B₂AsSb (R3m), at 4 GPa / GGA-PBEsol / lattice parameter a: 3.508 Å / lattice parameter c: 17.23 Å / density: 5.921 g/cm³ / mean NN distance: 2.094 Å / shortest As–neighbor distance in the first coordination shell: 2.034 Å / largest As–ligand distance in the first coordination shell: 2.125 Å
rock-salt YSe (Fm-3m) / GGA-PBEsol / lattice parameter a: 5.689 Å / density: 6.055 g/cm³ / mean NN distance: 2.845 Å / shortest Se–neighbor distance in the first coordination shell: 2.845 Å / largest Se–ligand distance in the first coordination shell: 2.845 Å [expt.: a = 5.71 Å (rock-salt)]
ε-tantalum(III) nitride (P6̄2m), at 9 GPa / GGA-PBEsol / lattice parameter a: 5.133 Å / lattice parameter c: 2.873 Å / density: 14.82 g/cm³ / mean NN distance: 2.061 Å / shortest N–neighbor distance in the first coordination shell: 2.024 Å / largest N–ligand distance in the first coordination shell: 2.134 Å [expt.: TaN (hexagonal, P-62m) at ambient pressure: density 14.1 g/cm³ (directly measured, not X-ray density); TaN (ε, hexagonal, P-62m) at ambient pressure: a = 5.191, c = 2.906 Å]
α-GeTe (R3m), at 3 GPa / GGA-PBEsol / lattice parameter a: 4.103 Å / lattice parameter c: 10.18 Å / density: 6.721 g/cm³ / mean NN distance: 2.817 Å / shortest Ge–neighbor distance in the first coordination shell: 2.817 Å / largest Ge–ligand distance in the first coordination shell: 3.017 Å [expt.: GeTe (R3m) at ambient pressure: a = 4.163 Å (powder X-ray diffraction), density 6.14 g/cm³]
LiBO2 (I-42d), +1.5% biaxial strain in the (001) plane / GGA-PBEsol / lattice parameter a: 4.250 Å / lattice parameter c: 6.428 Å / density: 2.845 g/cm³ / mean NN distance: 1.611 Å / shortest O–neighbor distance in the first coordination shell: 1.489 Å / largest O–ligand distance in the first coordination shell: 1.489 Å [expt.: unstrained LiBO2 (P21/c): density 2.18 g/cm³; unstrained LiBO2 (γ, I-42d): a = 4.196, c = 6.511 Å (X-ray diffraction)]
galena (PbS) (Fm-3m), -1.5% biaxial strain in the (111) plane / r²SCAN / lattice parameter a: 5.946 Å / density: 7.564 g/cm³ / mean NN distance: 2.973 Å / shortest S–neighbor distance in the first coordination shell: 2.973 Å / largest S–ligand distance in the first coordination shell: 2.973 Å / lattice strain Δd/d0 of the (111) planes: 1.540 % [expt.: unstrained PbS (Fm-3m): a = 5.93 Å (powder X-ray diffraction); unstrained PbS (cubic, Fm-3m): density 7.5 g/cm³]
rock-salt titanium(IV) carbide (Fm3̄m) / GGA-PBEsol / lattice parameter a: 4.293 Å / density: 5.027 g/cm³ / mean NN distance: 2.147 Å [expt.: a = 4.319 Å (NaCl type), density 4.902 g/cm³ (pycnometer)]
layered lithium niobite, at 8 GPa / GGA-PBEsol / lattice parameter a: 2.860 Å / lattice parameter c: 10.14 Å / density: 6.093 g/cm³ / mean NN distance: 2.068 Å / shortest O–neighbor distance in the first coordination shell: 2.054 Å / largest O–ligand distance in the first coordination shell: 2.110 Å [expt.: LiNbO2 (hexagonal, P63/mmc) at ambient pressure: a = 2.906, c = 10.447 Å (X-ray powder diffraction)]